compound & space group & case & theory & electron affinity [eV] & expt. \\
\hline
chalcopyrite LiInTe2 & I-42d & (110) surface, 6.9 Å film & DFT-PBE & 3.82 & - \\
magnesium orthostannate (Mg$_2$SnO$_4$) & Pbam & (010) slab, 14.7 Å film & DFT-PBEsol & 3.73 & - \\
orthorhombic GeS & Pnma & sheet, 3 layers & DFT-r2SCAN & 3.53 & GeS (Pnma): electron affinity = 4.11 eV (photoemission ionisation energy minus band gap) \\
gamma-yttrium pyrosilicate(010) & - & 10.8 Å film & rev-vdW-DF2 & 2.59 & - \\
ordered Ge$_{0.5}$Si$_{0.5}$O$_2$(001) & P-42$_1$m & 16.7 Å film & PBE+D3(BJ) & 5.21 & - \\
aluminum antimonide (AlSb) & - & thin film exposing the (110) face, about 9 Å thick, with As for the outermost Sb & DFT-PBE & 4.08 & - \\
B1 lithium hydride(110) & - & 9.9 Å film & DFT-HSE06 & 0.98 & - \\
wurtzite indium(III) antimonide(10-10) & - & 8.0 Å film & DFT-PBE & 3.67 & InSb (F-43m): electron affinity = 4.6 eV \\
InGaAlAs3 & - & (10-10) film, about 7 Å thick (on the ordered crystal's own axes) & DFT-r2SCAN & 3.86 & - \\
trigonal Pb₃SSeTe & P3m1, #156 & (112̄0) facet, 4.3 Å thick & DFT-PBEsol & 3.31 & - \\
ordered K$_{0.5}$Na$_{0.5}$H(110) & P4/mmm & 7.7 Å film & DFT (LDA) & 1.46 & - \\
monoclinic zirconium dioxide(010) & P2$_1$/c & 7.9 Å film & HSE06@PBE & 1.35 & ZrO2 (phase not stated): electron affinity = 2.5 eV \\